rhombohedral Cu3AgPt (R3m), +3.6% biaxial (11-20) strain at constant perpendicular cell length by DFT-PBE → average DOS within approximately ±0.2 eV of the Fermi level 0.353 states/eV per atom, E_strained − E_unstrained 31.88 meV atom⁻¹, average in-plane stress (σ_xx + σ_yy)/2 (tensile > 0) 9.373 GPa
FeB (Pnma), -1% biaxial strain in the (001) plane by MACE-MPA-0 (machine-learned potential) → E_strained − E_unstrained 2.422 meV atom⁻¹, average in-plane stress (σ_xx + σ_yy)/2 (tensile > 0) -5.084 GPa
orthorhombic WNbGe2Si2 (Amm2) by PET-OMat-S (machine-learned potential) → average volume per atom 15.1 Å³ per atom
cubic ruthenium diselenide (Pa-3), pressure: 6 GPa by MACE-MPA-0 (machine-learned potential) → average volume per atom 17.6 Å³ per atom; vs expt.: RuSe2 (Pa-3) at ambient pressure: volume 17.41 Å³/atom (diffraction)
rhombohedral AlInMgO4 (R3m), biaxial ε_∥ = -0.8%, (0001) plane by DFT-PBEsol → out-of-plane strain normal to (0001) 0.695 %
rhombohedral NbSiC2 (R3m) by AM05 → average DOS within approximately ±0.2 eV of the Fermi level 0.469 states/eV per atom, average band velocity magnitude at E_F 3.363 10⁵ m/s
alpha-Ti (P63/mmc), +1.5% biaxial strain in the (0001) plane, other dimensions held by DFT-r2SCAN (remark: without LO-TO splitting) → highest-frequency Γ mode without LO–TO splitting 163 1/cm
orthorhombic HfSn3O8 (Cmmm) by SevenNet-0 (machine-learned potential) → average volume per atom 12.6 Å³ per atom